ottemannite Sn2S3 (space group Pnma) by rev-vdW-DF2 → volume per atom 23.7 Å^3/atom; vs measured: volume = 23.28 Å³/atom (diffraction)